DFT results

A neutral vacancy on the sulfur sublattice (V_S) (site 3 of 3) in a sheet of Pt4SeS7 (simulation box of 36 atoms) was studied in HSE06, where its calculated widest gap near the Fermi level equals 1.225 eV and its calculated gap between filled and empty levels equals 1.225 eV.

Within LAK, Hf3CN2 (Immm, No. 71) is found to have a density of states within about 0.4 eV of the Fermi level of 0.236 states/eV per atom.

Within MACE-MPA-0 (machine-learned potential), the (100) surface plane of molybdenum diphosphide (MoP2) (C2/m, No. 12) (film thickness 11.1 Å) is found to have a surface energy of 1.5 J/m².

Within PBEsol, a two-dimensional structure of SiGe5P6 is found to have an energy of mixing from GeP and SiP as such sheets of 1.792 meV/atom.

In3Al2N5 (Cm) was studied in PBEsol, where its hole mass (harmonic mean over directions) equals 0.876 m_e.

Within PBEsol, a (101)-oriented AuZr2 surface (I4/mmm, No. 139) (film thickness 15.7 Å) is found to have a mean distance to the nearest neighbour of 2.925 Å, a distance between the film's outermost nuclei of 14.24 Å and a shortest distance between two atoms of 2.860 Å.

a (001)-oriented B20 nickel monosilicide surface (P213, No. 198) (film thickness 4.5 Å) was studied in LDA, where its density of states within about 0.2 eV of the Fermi level equals 0.326 states/eV per atom.

A neutral vacancy on the indium sublattice (V_In) in In4BaSi3 (P4/mmm, No. 123) (supercell size: 32 atoms, reference: pure elements) was studied in PET-MAD-S 1.6 (machine-learned potential) (remark: doubtful: it relaxed to a cell whose proportions differ from the given one's by over 8%), where its formation energy equals -0.3 eV.

Within LDA, InGaSb2 (P3m1, No. 156) is found to have a density of states within about 0.4 eV of the Fermi level of 0.063 states/eV per atom.

A sheet of CdI2 was studied in HSE06, where its ionization potential equals 7.1 eV.

Rb substituting for K in KNi2Se2 (I4/mmm) (1 in 5) was studied in LAK (remark: doubtful: the cells may differ in a second way, such as a distortion that only some of them made, so their differences needn't come from the stated change), where its density of states within about 0.4 eV of the Fermi level equals 1.080 states/eV per atom.

A two-dimensional structure of tungsten disulfide (WS2) (P63/mmc, No. 194) (layer count 5) was studied in PBE+D3(BJ), where its ionization potential equals 5.1 eV. Measurements on WS2 (R3m) find an ionisation energy of 5.74 eV (film, 1 layer).

Within PBEsol, Ni2Pd3PtSi3 (Amm2, No. 38) is found to have a lattice constant a of 3.521 Å, a lattice constant b of 10.57 Å, a lattice constant c of 6.276 Å, a density of 10.18 g/cm³, a mean distance to the nearest neighbour of 2.357 Å and a mean distance from Pd to its 11 nearest neighbours of 2.684 Å.

Within LAK, a (110)-oriented film of boron phosphide (BP) (roughly 10 Å in thickness, outermost P sites occupied by As) is found to have an electron affinity of 4.5 eV.

A substitutional nitrogen impurity (N_C) in carbon (C) (Fmmm, No. 69) (1 of 48 replaced) was studied in LDA (remark: doubtful: it includes the strain energy of another functional's geometry), where its substitution energy equals 0.0 eV.

The (110) surface plane of indium phosphide (InP) (film thickness 10.4 Å) was studied in PBE, where its ionization potential equals 5.2 eV. When the (110) surface of InP (F-43m) is measured, the ionisation energy is 5.77 eV (single crystal, (110) face, 1x1 surface).

CdSnI3Br (Cm) was studied in LDA, where its volume equals 35 Å³ per atom.

Within SevenNet-l3i5+D3(BJ) (machine-learned potential), the (11-20) surface of ZnSiN2 (R3m) (7.6 Å film) is found to have a surface energy of 1.6 J/m².

a (11-20)-oriented Al2Ga3P2As3 surface (R3m, No. 160) (film thickness 8.0 Å) was studied in SCAN (remark: doubtful: it includes the strain energy of another functional's geometry), where its surface energy equals 0.8 J/m².

Within optB86b-vdW, a two-dimensional structure of indium monosulfide (InS) (P63/mmc, No. 194) (layer count 3) is found to have an ionization potential of 6.1 eV.

A neutral Se-on-Te antisite in Hf2SSe2Te (P3m1) (24-atom cell) was studied in revPBE+SOC, where its density of states within about 0.4 eV of the Fermi level equals 0.164 states/eV per atom.

1T-Nb2CS2 was studied in PBE+D3(BJ), where its lattice constant a equals 3.245 Å, its lattice constant c equals 8.443 Å, its density equals 5.648 g/cm³, its mean distance to the nearest neighbour equals 2.326 Å and its mean spacing of the layers equals 8.443 Å. Measurements on it find a = 3.269, c = 8.547 Å (diffraction).

Within PBE, a (010)-oriented Al4WTi surface (Amm2, No. 38) (film thickness 5.8 Å) is found to have a density of states within about 0.2 eV of the Fermi level of 0.822 states/eV per atom.

TaAg2SbO6 (R-3, No. 148) was studied in PBE, where its bulk modulus equals 173 GPa.

The (100) surface of La2Ni2Ga3Al (Cmmm) (8.5 Å film) was studied in PBE, where its density of states within about 0.2 eV of the Fermi level equals 1.035 states/eV per atom.

A two-dimensional structure of 1T-hafnium diselenide (layer count 2) was studied in r²SCAN+rVV10, where its electron affinity equals 5.1 eV.

A substitutional silver impurity at the mercury site (Ag_Hg) (site 1 of 2) in ZnHgS2 (P3m1, No. 156) (1 of 8 replaced) was studied in PBE+D4 (remark: doubtful: the moment doesn't fit the electron count, so bands are partly filled on this k-mesh), where its net spin moment of the cell equals 0.554 μB and its largest spin moment on one atom equals 0.107 μB.

Within LDA (VWN), a (100)-oriented Pb2SSe surface (P4/nmm, No. 129) (film thickness 8.6 Å) (remark: doubtful: it includes the strain energy of another functional's geometry) is found to have a surface energy of 0.4 J/m².

Within CHGNet 0.3.0 (machine-learned potential), CdMg3F8 (Pm-3m, No. 221) (remark: doubtful: the cell and its end members may not have kept one structure) is found to have an energy of mixing from CdF2 and MgF2 in the Fm-3m structure of 35.54 meV/atom.

Sn2Cu2AgAuPd2 (Pm, No. 6) was studied in TPSS, where its density of states within about 0.4 eV of the Fermi level equals 0.353 states/eV per atom and its energy of mixing from Pd3AgCu2Sn2 and Au3AgCu2Sn2 in the Pm structure equals 3.721 meV/atom.

Within PBEsol, a neutral iron-on-copper antisite (Fe_Cu) (10-fold site) in copper iron selenide (CuFeSe2) (P-42m, No. 111) (simulation box of 32 atoms) is found to have a density of states within about 0.4 eV of the Fermi level of 0.445 states/eV per atom, a spin polarisation near the Fermi level of -0.61 %, a net spin moment of the cell of 2.865 μB and a largest spin moment on one atom of 2.801 μB.

a (010)-oriented monoclinic hafnium oxide surface (film thickness 7.8 Å) was studied in PBEsol, where its mean distance to the nearest neighbour equals 2.014 Å, its distance between the film's outermost nuclei equals 6.756 Å and its shortest distance between two atoms equals 1.921 Å.